{"compound": "CdGa₂S₄", "space_group": "P-42m, #111", "observed": "CdGa2S4 (I-4): volume = 22.37 Å³/atom (diffraction)", "method": "DFT (LDA)", "cell volume per atom [Å^3/atom]": 21.5}
{"compound": "HfSH₂", "space_group": "Pmn2₁, #31", "method": "DFT-HSE06", "calculated minimum vertical band gap [eV]": 0.672}
{"compound": "BaHgAsH", "space_group": "P4/nmm", "system": "-1% biaxial strain in the (001) plane", "method": "HSE03", "remark": "without LO-TO splitting", "ω_max(Γ) [1/cm]": 769}
{"compound": "Cd₂Al", "space_group": "Cmmm, #65", "method": "vdW-DF-cx", "cell volume per atom [Å^3/atom]": 20.0}
{"compound": "BaO", "space_group": "F-43m, #216", "observed": "BaO (halite type, Fm-3m): density = 6.02 g/cm³", "method": "DFT-PBEsol", "crystal density [g/cc]": 5.063, "⟨dNN⟩ [Å]": 2.537, "lattice parameter a [Å]": 5.859, "shortest interatomic distance involving Ba [Å]": 2.537}
{"compound": "FrYSe₂", "space_group": "R-3m, #166", "method": "PET-MAD-S 1.6+D3(BJ) (machine-learned potential)", "shear modulus (VRH average) [GPa]": 20.30, "VRH Young's modulus [GPa]": 50.46, "C11 [GPa]": 63.52, "C12 [GPa]": 16.00, "C13 [GPa]": 17.36, "C33 [GPa]": 65.61}
{"compound": "SrCaPt₃Zn", "space_group": "R3m, #160", "system": "[1-100] axis strained uniaxially by -1.5%", "method": "MACE-MPA-0 (machine-learned potential)", "energy difference ΔE with respect to the unstrained lattice [meV atom⁻¹]": 1.798, "uniaxial stress (tension positive) [GPa]": -1.964}
{"compound": "ordered Ge₀.₃Si₀.₇", "space_group": "R3m, #160", "system": "biaxial ε∥ = +1.5%, (0001) plane", "method": "r2SCAN-L", "energy difference ΔE with respect to the unstrained lattice [meV atom⁻¹]": 4.836, "mean in-plane normal stress in the tension-positive convention [GPa]": 3.020}
{"compound": "ordered Sn₀.₄Ge₀.₆S₀.₄Te₀.₆", "space_group": "Cm, #8", "system": "[100] axis strained uniaxially by -0.5%", "method": "DFT-HSE06", "remark": "without LO-TO splitting", "ω_max(Γ) [1/cm]": 254}
{"compound": "FrRuCl₆", "space_group": "R-3, #148", "method": "HSE12", "remark": "not the ground state", "maximum site-projected spin moment [μB]": 2.108}
{"compound": "Hf₃PtSe₆Te₂", "space_group": "P2/m, #10", "method": "r2SCAN+D3(BJ)", "lowest zone-center optical phonon frequency (negative if imaginary) [1/cm]": -77.51}
{"compound": "Ga₅N₃As₂", "space_group": "R3m, #160", "system": "pressure: 5 GPa", "method": "DFT-r2SCAN", "remark": "without LO-TO splitting", "ω_max(Γ) [1/cm]": 667}
{"compound": "ordered ZnSnS₁.₅Se₀.₅", "space_group": "R3m, #160", "method": "DFT-HSE06", "calculated minimum vertical band gap [eV]": 1.003}
{"compound": "ordered In₁.₅Ga₁.₅N₂As", "space_group": "P3m1, #156", "method": "DFT-r2SCAN", "enthalpy of formation [eV per atom]": -0.11}
{"compound": "Mg₃SSe₂", "space_group": "Immm, #71", "method": "DFT-PBEsol", "calculated energy gap [eV]": 1.96}
{"compound": "VGaRu2", "space_group": "P4/mmm", "method": "LAK", "density of states within about 0.2 eV of the Fermi energy [states/eV per atom]": 0.312, "mean Fermi velocity ⟨vF⟩ [10⁵ m/s]": 3.695}